Calculated properties

r2SCAN+rVV10 run on Ni2SiTe4 in I4/mmm, No. 139 finished: density = 6.66 g/cm³, energy above competing phases = 213 meV/atom, cohesive energy = 3.55 eV/atom, states at Fermi level = 0.46 per eV per atom
r2SCAN run on Pd2CuF6 in C2/m, No. 12 finished: energy of formation = -1.44 eV/atom
HSE06 run on PbOs2O6 in P4/mmm finished: volume = 12.8 Å³/atom
r2SCAN+rVV10 run on Y2MnBBi in C2/m, No. 12 finished: largest atomic moment = 2.94 μB, magnetisation = 0.00 T, size of the spin polarisation at Fermi level = 0.00 %, lead of parallel spins over the best other order = -51 meV per magnetic atom
r2SCAN run on TiSi2-type titanium digermanide finished: energy of formation = -0.39 eV/atom
r2SCAN run on BiTlKF6 in Pmmm, No. 47, (132)-oriented surface finished: surface energy = 0.26 J/m2
r2SCAN+U run on cobalt(II) oxide in Ama2, No. 40 finished: shear modulus = 68 GPa, Young's modulus = 181 GPa; vs lab value: CoO (cubic, Fm-3m): Young's modulus = 186 GPa (polycrystal, 293 K, isotropic average from single-crystal data); CoO (rock salt, Fm-3m): shear modulus = 72 GPa (single crystal, 300 K, Hill average from single-crystal constants, resonance)
PBEsol run on Co3Zn3C in Fd-3m finished: density = 8.76 g/cm³, energy above competing phases = 125 meV/atom, states at Fermi level = 0.42 per eV per atom
HSE06 run on MoTaO4 in I41md, No. 109 finished: net moment = 0.00 μB/atom
r2SCAN+rVV10 run on ZrOTe in P4/nmm, No. 129 finished: density = 6.53 g/cm³, energy above competing phases = 21 meV/atom, cohesive energy = 6.19 eV/atom
r2SCAN+U run on CrIn2O3 in P-3, No. 147 (remark: the magnetic order is undecided) finished: largest atomic moment = 2.46 μB, magnetisation = 0.00 T, size of the spin polarisation at Fermi level = 0.00 %, lead of parallel spins over the best other order = -3 meV per magnetic atom
r2SCAN run on Al2Co3Mn in P4/mmm, No. 123 finished: bulk modulus = 184 GPa
r2SCAN run on Zn5O4 in P3m1, No. 156 finished: volume = 12.9 Å³/atom
r2SCAN run on GeS2 in P3121 finished: bulk modulus = 31 GPa; vs lab value: GeS2 (amorphous): bulk modulus = 13.5 GPa
r2SCAN run on LaMnSiO5 in C2/c finished: volume = 12.1 Å³/atom
r2SCAN+rVV10 run on Rb3UTe4 in P2/c finished: energy of formation = -1.14 eV/atom
the learned potential PET-MAD, at its own relaxed structure and not DFT's run on NiAs-type SnCu finished: volume in a learned potential, at its own relaxed structure = 18.69 Å³ per atom, formation energy in a learned potential, at its own relaxed structures = 0.023 eV per atom, energy above rivals in a learned potential, at its own relaxed structures = 23 meV per atom; vs lab value: volume = 19.33 Å³/atom (diffraction)
r2SCAN+rVV10 run on V3PdSb3 in P63/mmc finished: net moment = 0.00 μB/atom
r2SCAN run on PdZrSi in Pnma, No. 62 finished: density = 7.61 g/cm³, energy above competing phases = -110 meV/atom, cohesive energy = 5.86 eV/atom, states at Fermi level = 0.07 per eV per atom
r2SCAN run on AuPd3Ni2 in P4mm, No. 99 finished: shear modulus = 57 GPa, Young's modulus = 155 GPa
LDA run on Be3Pd2Fe in P4/mmm, No. 123 (remark: the magnetic order is undecided) finished: largest atomic moment = 1.05 μB, magnetisation = 0.00 T, size of the spin polarisation at Fermi level = 0.00 %, lead of parallel spins over the best other order = -2 meV per magnetic atom
r2SCAN run on Zn4PtSr in P-6m2, No. 187 (remark: the crystal is unstable) finished: energy to give off solid Zn = 0.10 eV per Zn atom
r2SCAN run on YTa3N6 in R3 finished: volume = 12.2 Å³/atom
r2SCANh run on Mn4GeSe2 in I4/mmm, No. 139 finished: largest atomic moment = 4.24 μB, magnetisation = 0.00 T
r2SCAN+rVV10 run on GaGeSb in Imma, No. 74 finished: volume = 26.9 Å³/atom
r2SCAN+U run on Cu2FeCrO4 in P2/m (remark: the magnetic order is undecided) finished: largest atomic moment = 3.99 μB, magnetisation = 0.26 T, lead of parallel spins over the best other order = -21.7 meV per magnetic atom
r2SCAN+rVV10 run on Hg4NaSbSe3 in P-43m, No. 215 finished: net moment = 0.00 μB/atom
r2SCAN run on Co2O(SO4) in C2/m finished: spin polarisation of a current along its best direction = 0.00 %, largest altermagnetic splitting = 0.00 eV, mean altermagnetic splitting = 0.000 eV, lead of the best altermagnetic order over the best other = -160.9 meV per magnetic atom
r2SCAN+rVV10 run on Mg5CBi2 in Cmc21, No. 36 finished: density = 5.22 g/cm³, energy above competing phases = 67 meV/atom, cohesive energy = 2.86 eV/atom
HSE06 run on GaKTe2 in I-42d, No. 122 finished: net moment = 0.00 μB/atom
r2SCAN run on Ge5Si3O16 in P3121, No. 152 finished: volume = 13.2 Å³/atom
r2SCAN+U run on Na2Mn3O4 in P-3m1 finished: largest atomic moment = 3.92 μB, magnetisation = 0.00 T, lead of parallel spins over the best other order = -244 meV per magnetic atom